First-principles data

Bi1 Br4 Te2 (P-1) by rev-vdW-DF2 => volume 35.8 Å³ per atom
LuScRh2Te2 (P-4m2) by LDA => volume 20.3 Å³ per atom
Ag1 Au1 Pd2 Sn4 (P-3m1), +1.5% uniaxial strain along [0001] by PET-OMat-S (machine-learned potential) => volume 22.3 Å³ per atom
Ni1 Si3 Zr1 (Cmmm), at 6 GPa by PBEsol => volume 14.2 Å³ per atom
Bi2SSe2 (C2/m) by AM05 => volume 30.2 Å³ per atom
Te4 V3 (R-3) by PET-OMat-S (machine-learned potential) => volume 24.9 Å³ per atom; vs lab value: Te4 V3 (C2/m): volume = 22.29 Å³/atom (diffraction)
TaNbMo2 (Pmmm) by MACE-MPA-0 (machine-learned potential) => volume 16.8 Å³ per atom
Al1 As3 Ga4 P2 (Imm2) by r2SCAN => volume 21.7 Å³ per atom
C3 N1 Ti2 V2 (R-3m) by PBEsol => volume 9.1 Å³ per atom
Cu2 Eu1 Ga2 (P4/nmm) by PBEsol => volume 17.3 Å³ per atom
Ge7 Si3 (I-4m2) by PBEsol => volume 21.9 Å³ per atom
Ni6Cu5Al (Immm), -1% uniaxial strain along [010] by r2SCAN => volume 11.0 Å³ per atom
In5GaSb6 (P3m1) by r2SCAN => volume 34.2 Å³ per atom
Ga5NAs3Sb (R3m) by r2SCAN => volume 21.6 Å³ per atom
Bi2 O5 Pb1 (Cmc2<sub>1</sub>) by PBEsol => volume 15.2 Å³ per atom
As2 In5 N2 P1 (Imm2) by PBEsol => volume 21.7 Å³ per atom